Compound & Space group & System & Method & Result & lab value \\
\hline
Cd2Zn3O5 & R-3m & - & HSE06 & calculated minimum direct band gap 1.777 eV & Cd0.4Zn0.6O (alloy, wurtzite, P63mc): optical gap 2.95 eV (direct, electrodeposited polycrystalline film, optical transmission) \\
N4 W1 Zn3 & I-42m & - & HSE06 & calculated minimum direct band gap 3.479 eV & - \\
Hf1 O8 Si2 Zr1 & I-4 & (001) biaxial strain, ε = -1.2% & optPBE-vdW & calculated minimum direct band gap 4.541 eV & - \\
As1 Ca2 N1 Zn1 & P21/m & - & PBEsol+D3(BJ) & calculated minimum direct band gap 0.830 eV & - \\
Ba4 Sr1 Te5 & R-3m & under uniaxial strain of +1.2% in the [0001] direction & B3PW91 & calculated minimum direct band gap 3.229 eV & - \\
SiSn & Pmm2 & - & HISS & calculated minimum direct band gap 1.200 eV & - \\
Ge5 N8 Si1 & F-43m & biaxially strained by +1.5% in the (111) plane, cell otherwise fixed & HSE06 & calculated minimum direct band gap 3.071 eV & - \\
Cd2 Te3 Zn1 & Imm2 & - & r²SCAN & calculated minimum direct band gap 1.280 eV & - \\
wolframite-type MgMoO4 & P2/c & -3.6% biaxial strain in the (001) plane & HSE06 & calculated minimum direct band gap 3.997 eV & MgMoO4 (C2/m): optical gap 4.97 eV (the energy at which the edge's Urbach tails converge, from 100 to 500 K, by optical absorption, on a single crystal) \\
Hf1 S6 Sn1 Zr1 & Cm & (001) biaxial strain, ε = +2% & evGW0@PBEsol & calculated minimum direct band gap 1.984 eV & - \\
Cd2 S4 Si1 & I-42m & - & HSE06 & calculated minimum direct band gap 3.664 eV & - \\
zinc-blende GaSb & - & +4.5% [110]/[001] shear strain & HSE06 & calculated minimum direct band gap 0.606 eV; energy relative to the unstrained structure 8.433 meV atom⁻¹; τ_shear 2.099 GPa & unstrained GaSb (zinc blende, F-43m): band gap 0.72 eV (300 K, optical absorption) \\